dilithium oxide (Li2O) in #225, +3% uniaxial strain parallel to [001]; PBEsol+D3(BJ) (remark: without LO-TO splitting); top zone-centre optical mode 580 cm⁻¹; vs experiment: unstrained Li2O (antifluorite, Fm-3m): highest zone-centre phonon = 520 cm⁻¹ (powder, Raman spectroscopy)
TiAgF6 (titanium silver fluoride) in #2, +1% (001) biaxial strain; HSE06 (remark: without LO-TO splitting); top zone-centre optical mode 658 cm⁻¹
Al5As3PSb in #160; PET-OMat-S (machine-learned potential); polycrystalline shear modulus in the Voigt-Reuss-Hill approximation 37.19 GPa; isotropic Young's modulus in the Voigt–Reuss–Hill (VRH) scheme 93.57 GPa; C11 117.5 GPa; C12 38.19 GPa; C13 33.66 GPa; C33 134.1 GPa
BiSbSeTe2 in #10; r2SCAN+rVV10 (remark: doubtful: it includes the strain energy of another functional's geometry); ΔE_mix vs. R-3m Sb2SeTe2 and R-3m Bi2SeTe2 2.301 meV/atom
Sr2KTl3O4 in Cm; evGW0@r2SCAN; theoretical electronic band gap 2.35 eV
Hf-Pt-Ag compound HfPtAg2 in #139, in the unit cell of HfPtPd2; HSE06; electronic density of states near the Fermi level (within about 0.2 eV) 0.304 states/eV per atom; average band velocity magnitude at E_F 6.674 10⁵ m/s
ScAlN2 (scandium aluminum nitride) in #166, at p = 8 GPa; DD-r2SCANH; theoretical electronic band gap 1.93 eV
HfTiNbGa in P4mm; PBEsol; lowest optical-branch frequency at the BZ center (negative for an imaginary mode) 132.2 cm⁻¹
CrHf4N4TiZr2 in #44; LDA (remark: doubtful: it includes the strain energy of another functional's geometry); ΔH_f -1.35 eV per atom
Hf-Al compound Hf4Al in #87; SevenNet-0 (machine-learned potential); C44 13.11 GPa; isotropic Poisson ratio (VRH) 0.454; longitudinal sound velocity v_l (polycrystalline) 3.231 km/s; transverse acoustic velocity v_T in polycrystalline form 0.942 km/s; Debye temperature from elastic wave velocities 116.0 K
Cd6S5Se in #157; HSE06; average volume per atom 26.1 Å^3/atom
BaAl2AgSi (barium aluminum silver silicide) in #107; PBEsol (remark: without LO-TO splitting); top zone-centre optical mode 318 cm⁻¹
Ca-Mg-Zn compound Ca3Mg3Zn2 in #189; PBEsol; electronic density of states near the Fermi level (within about 0.2 eV) 0.731 states/eV per atom
MoSeTe in #8; r2SCAN+rVV10; hole effective mass (harmonic mean over directions) 1.202 m_e; maximum phonon frequency at Γ (simulation cell) 323.0 cm⁻¹
cobalt diarsenide (CoAs2) in #14; PBEsol; polycrystalline shear modulus in the Voigt-Reuss-Hill approximation 100.1 GPa; isotropic Young's modulus in the Voigt–Reuss–Hill (VRH) scheme 245.6 GPa; isotropic Poisson ratio (VRH) 0.227; longitudinal sound velocity v_l (polycrystalline) 6.069 km/s; transverse acoustic velocity v_T in polycrystalline form 3.609 km/s; Debye temperature from elastic wave velocities 482.0 K
BaPb2O3 in Immm; r2SCAN+rVV10; ΔH_f -1.67 eV per atom
Ge5SSe2Te2 in #160; HSE12s+SOC; theoretical minimum direct band gap 0.537 eV
GeMoSi3V in #8, +3% (100) biaxial strain; r²SCAN (remark: without LO-TO splitting); top zone-centre optical mode 401 cm⁻¹
sodium hexafluoroniobate(V) (NaNbF6) in #225, in the unit cell of InNbF6; SevenNet-0 (machine-learned potential); lowest optical-branch frequency at the BZ center (negative for an imaginary mode) -49.93 cm⁻¹
OSe2VY in #12, at p = 10 GPa; r2SCAN+D3(BJ); magnetization M 0.40 Bohr magnetons per atom
La-Ni-Zn compound LaNi3Zn2 in #191; HSEsol; electronic density of states near the Fermi level (within about 0.2 eV) 0.292 states/eV per atom
CuSnAs2 (copper tin arsenide) in #122; rVV10 (remark: doubtful: it includes the strain energy of another functional's geometry); ΔH_f 0.02 eV per atom
B2NP in P3m1; PBEsol; compression modulus 224 GPa
zinc-blende boron monophosphide, +1% uniaxial strain parallel to [110]; r²SCAN; mass density 2.958 g cm⁻³; average nearest-neighbor distance 1.963 Å; min. P–1NN distance 1.963 Å; longest P bond length in the first coordination shell 1.972 Å; average transverse strain -0.105 %; vs experiment: unstrained BP (cubic, F-43m): density = 2.97 g/cm³ (theoretical density)
Sn3Ge in P-4m2; PBEsol; electronic density of states near the Fermi level (within about 0.4 eV) 0.108 states/eV per atom; maximum phonon frequency at Γ (simulation cell) 208.7 cm⁻¹; mixing energy relative to Ge and Sn in the Fd-3m structure 35.50 meV/atom
Fr2Tl2I3Br in Pm, +2% uniaxial strain along [001], other dimensions held; PBEsol; strain energy 1.254 meV/atom; uniaxial stress (tension positive) 0.418 GPa
Ti-Pt-Pd-Ga compound Ti2PtPdGa2 in #187, at p = 16 GPa; r²SCAN (remark: without LO-TO splitting); top zone-centre optical mode 341 cm⁻¹
YAgTe2 (yttrium silver telluride) in #10; AM05; average volume per atom 30.1 Å^3/atom
Heusler Co2FeSn in #225; PBEsol; lowest optical-branch frequency at the BZ center (negative for an imaginary mode) 177.8 cm⁻¹
LaIrCoO6 (lanthanum iridium cobalt oxide) in #149; PBEsol; electronic density of states near the Fermi level (within about 0.2 eV) 0.501 states/eV per atom; spin polarisation near the Fermi level 8.23 %; highest spin moment of any atom 0.711 μB
Ni-Cu-Ga compound Ni2CuGa in #123, applied [110]–[001] shear of +4.5%; r2SCAN+SOC; electronic density of states near the Fermi level (within about 0.2 eV) 0.319 states/eV per atom; strain energy 9.164 meV/atom; shear stress component 5.724 GPa
Cs3AgTe (cesium silver telluride) in #176, -1% uniaxial strain parallel to [0001]; LDA; average volume per atom 43.3 Å^3/atom